Simulation summary

PBE gives Cu₃SbSe₄ (space group R3m) (at 1.5 GPa) a calculated bandgap of 0.0 eV. Experiment gives Cu3SbSe4 (I-42m) at ambient pressure a band gap of 0.31 eV. GW (G0W0 from PBE) predicts that zinc blende GaN (space group F4̄3m) (+2.25% uniaxial strain along [001], other dimensions held) has a calculated bandgap of 2.2 eV. When unstrained GaN (cubic, F-43m) is measured, the band gap is 3.3 eV. r2SCAN gives MgZn₂O₃ (space group P3m1) (+1.5% biaxial strain in the (0001) plane) a calculated bandgap of 1.7 eV. Experiment gives MgZn2O3 (alloy, P63mc) a band gap of 3.99 eV (film, optical transmission). HSE06 gives CaMgZn₄As₄ (space group P2/m) (+1.5% shear strain between [100] and [010]) a calculated bandgap of 0.8 eV. HSE06 gives ordered CsSnCl₁.₅Br₁.₅ (space group Cm) (on the lattice of Cs2Ge2Cl3Br3) a calculated bandgap of 0.0 eV. Experiment gives unstrained CsSnCl1.5Br1.5 (alloy, Pm-3m) a band gap of 2.26 eV (diffuse reflectance). SCAN gives RuCoNi₂Si₈ (space group Cmmm) a calculated bandgap of 0.0 eV. PBEsol predicts that HfNbCr2Mo4 (space group P4/mmm) (-1% uniaxial strain along [001]) has a calculated bandgap of 0.0 eV. LDA gives ordered Ge₀.₅Si₂.₅N₄ (space group F4̄3m) a calculated bandgap of 3.4 eV.